First-principles data

Al3 As1 In3 P5 (Pmm2) was studied in MACE-MPA-0 (machine-learned potential), where its energy of formation equals -0.4 eV per atom.

In1 N3 Sc2 (P-3m1) was studied in SevenNet-l3i5 (machine-learned potential), where its energy of formation equals -1.2 eV per atom.

A15 triniobium aluminide was studied in GGA-PBE (remark: doubtful: it includes the strain energy of another functional's geometry), where its energy of formation equals -0.2 eV per atom. As measured, it has a formation enthalpy of -77 kJ/mol (powder, 298 K, Knudsen effusion vapour pressure).

Al3 Co1 Eu1 Mg1 (Pmma) was studied in PBE+U, where its energy of formation equals -0.3 eV per atom.

Within GGA-PBEsol, W3Al (Pm-3n) is found to have an energy of formation of -0.1 eV per atom.

Cd2 In1 O5 Sc1 (P6_3/mmc) was studied in r²SCAN, where its energy of formation equals -2.0 eV per atom.

O5 Sn2 Zn3 (R3m) was studied in GGA-PBE, where its energy of formation equals -1.1 eV per atom.

Within GGA-PBE, Ga3 Mn1 Nd1 (Pnma) is found to have an energy of formation of -0.4 eV per atom.

As4 In5 Sb1 (R3m) was studied in GGA-PBE, where its energy of formation equals -0.2 eV per atom.

Within PBE+D3(BJ), CdI2-type vanadium ditelluride is found to have an energy of formation of -0.3 eV per atom.

KBi2 (Fd-3m) was studied in PET-OMAD-S (machine-learned potential), where its energy of formation equals -0.3 eV per atom.

Within GGA-PBE, Al4 Ni1 Pt3 (R3) is found to have an energy of formation of -0.9 eV per atom.